- hexagonal SrGa$_{2}$ (strontium digallide) [P6/mmm]: GGA-PBE volume 26 Å³/atom
- rhombohedral BIr$_{3}$Li$_{3}$Zr$_{2}$ [R3m]: PET-OMAD-S (machine-learned potential) (remark: without LO-TO splitting) top zone-centre optical mode 660 cm-1
- Gd2Zr2Co4Ge7 [I4/mmm]: PBE+U volume 16 Å³/atom
- Li2MoO4 [Fd-3m]: GGA-PBEsol G$_{H}$ 38.44 GPa, Hill Young's modulus E$_{H}$ 97.87 GPa, elastic tensor component C$_{11}$ 107.2 GPa, elastic tensor component C$_{12}$ 54.14 GPa, elastic tensor component C$_{44}$ 49.26 GPa
- E-phase NiSiTi, (001) plane strained biaxially by +3%, remaining dimensions unchanged: AM05 N(E) within ~0.4 eV of E$_{F}$ 0.596 states/eV per atom, total energy per atom referenced to zero strain 29.07 meV atom⁻¹, ⟨σ$_{∥}$⟩ (tension positive) 11.04 GPa
- orthorhombic Hg$_{4}$S$_{2}$Se$_{3}$Zn [Imm2]: GGA-PBEsol density 7.444 g/cm3, average nearest-neighbor distance ⟨d$_{NN}$⟩ 2.493 Å, lattice parameter a 4.187 Å, b 20.97 Å, lattice constant c 5.938 Å, mean Hg-site bond distance (CN = 4) 2.615 Å
- tetragonal AlInP$_{2}$ [P4/mmm]: r2SCAN meta-GGA density 4.548 g/cm3, average nearest-neighbor distance ⟨d$_{NN}$⟩ 2.645 Å, lattice parameter a 3.749 Å, lattice constant c 5.291 Å, mean Al-site bond distance (CN = 6) 2.649 Å
- zinc blende gallium(III) arsenide [F$\bar{4}$3m], (110) plane strained biaxially by +2%, remaining dimensions unchanged: TASK electron effective mass 0.06 mₑ [expt.: unstrained GaAs (zinc blende, F-43m): electron mass 0.067 m_e (literature value)]
- orthorhombic NiPdSn$_{2}$ [Pmc2$_{1}$], uniaxial [010] strain of -3%: PET-OMat-S (machine-learned potential) total energy per atom referenced to zero strain 2.297 meV atom⁻¹, axial stress under uniaxial loading (tensile positive) -1.296 GPa
- rhombohedral BiLi$_{2}$S$_{6}$Sb [R$\bar{3}$]: PET-OMat-S (machine-learned potential) volume 23 Å³/atom
- SiGe [P3m1], +2% uniaxial strain along [0001]: Tersoff (force field) total energy per atom referenced to zero strain 4.169 meV atom⁻¹, axial stress under uniaxial loading (tensile positive) 3.132 GPa
- AlB3N4 [Imm2], at 4.5 GPa: PBE+D3 (remark: doubtful) electron effective mass 0.76 mₑ
- rock salt cesium iodide, (001) plane strained biaxially by +3%, remaining dimensions unchanged: r2SCAN meta-GGA (remark: without LO-TO splitting) top zone-centre optical mode 64 cm-1 [expt.: unstrained CsI (Pm-3m): highest zone-centre phonon 63.7 cm⁻¹ (give or take 1.7)]
- monoclinic AlAsGaIn$_{2}$Sb$_{3}$ [Cm]: GGA-PBEsol (remark: doubtful: the gap is so narrow that the bands may be crossed or inverted) theoretical E$_{g}$ (direct) 0.049 eV
- monoclinic Ag$_{3}$In$_{8}$Ni [C2], uniaxially strained by +1% along [001], zero transverse strain: GGA-PBEsol total energy per atom referenced to zero strain 0.547 meV atom⁻¹, axial stress under uniaxial loading (tensile positive) 0.979 GPa
- BiSbSe3, sheet: HSE06@PBE IP 5.9 eV
- tetragonal O$_{6}$SnSr$_{2}$Zr [P4/m], (110) plane strained biaxially by +1%, remaining dimensions unchanged: GGA-PBEsol average nearest-neighbor distance ⟨d$_{NN}$⟩ 2.186 Å, minimum first-shell coordination distance d$_{min}$ of Sn 2.051 Å, distance from tin to the furthest atom in its first coordination sphere 2.099 Å
- Co2Ag2AlBi [P3m1]: SevenNet-l3i5 (machine-learned potential) volume 18 Å³/atom
- orthorhombic CN$_{3}$Zr$_{4}$ [Cmmm], uniaxial [001] strain of +1%: DFT-LDA volume 12 Å³/atom
- monoclinic Nb$_{2}$O$_{8}$TaTi [Pm], under biaxial strain of -1.6% in the (010) plane: GGA-PBEsol volume 11 Å³/atom
- orthorhombic Cl$_{4}$Li$_{2}$Mn [Cmmm], cell parameters taken from Li$_{2}$CoCl$_{4}$: r²SCAN+rVV10 maximum local spin moment 4.381 μB
- TiO2-II [Pbcn], -0.5% uniaxial strain along [001]: Buckingham (force field) volume 10 Å³/atom [expt.: unstrained TiO2 (P42/mnm): volume 10.38 Å³/atom (diffraction)]
- cubic Fe$_{3}$Zn [Pm$\bar{3}$m], cell parameters taken from Fe$_{3}$Ag: PET-OMat-S (machine-learned potential) bulk modulus B 133 GPa
- trigonal Ge$_{4}$Si$_{3}$Zr [P3m1]: DFT-LDA (remark: doubtful: it includes the strain energy of another functional's geometry) E$_{form}$ 0.2 eV atom⁻¹
- hexagonal nickel antimonide: MACE-MPA-0 (machine-learned potential) volume 18 Å³/atom [expt.: volume 17.28 Å³/atom (diffraction)]
- hexagonal Mo$_{3}$S$_{8}$W [P$\bar{6}$m2]: PET-OMat-S+D3(BJ) (machine-learned potential) E$_{form}$ -1.0 eV atom⁻¹
- rhombohedral C$_{5}$Si$_{4}$Sn [R3m], +2.25% [1$\bar{1}$00]/[0001] shear strain: GFN1-xTB (tight binding) electron effective mass 0.67 mₑ
- orthorhombic Ag$_{2}$BaS$_{4}$Sn [I222], under biaxial strain of -0.5% in the (001) plane: r2SCAN meta-GGA lattice parameter a 6.814 Å, b 7.197 Å, lattice constant c 8.236 Å, density 4.934 g/cm3, average nearest-neighbor distance ⟨d$_{NN}$⟩ 2.530 Å, minimum first-shell coordination distance d$_{min}$ of S 2.403 Å [expt.: Ag2BaS4Sn (I222): a = 6.885, b = 7.122, c = 8.136 Å (single crystal, single-crystal X-ray diffraction, on the paper's own axes); unstrained Ag2BaS4Sn (orthorhombic, I222): density 5.003 g/cm³ (single crystal, X-ray density)]
- monoclinic LaMg$_{2}$O$_{6}$Ta [C2/m]: r2SCAN meta-GGA electron effective mass 0.59 mₑ
- HfO2 [P42/nmc]: GW (G0W0 from LDA) theoretical band-gap energy 6.4 eV [expt.: HfO2 (monoclinic, P21/c): band gap 5.8 eV]
- CuAu-ordered AlAs$_{2}$Ga, uniaxial [100] strain of +1%: DFT-LDA lattice constant c 5.581 Å, density 4.606 g/cm3, average nearest-neighbor distance ⟨d$_{NN}$⟩ 2.431 Å, minimum first-shell coordination distance d$_{min}$ of As 2.431 Å, distance from arsenic to the furthest atom in its first coordination sphere 2.439 Å, mean lateral strain ε$_{lat}$ -0.248 %
- GaAlO3 [R3c], at 10 GPa: MS2 theoretical E$_{g}$ (direct) 4.755 eV [expt.: GaAlO3 (alloy, R-3c): band gap 6.45 eV (film, XPS energy-loss onset)]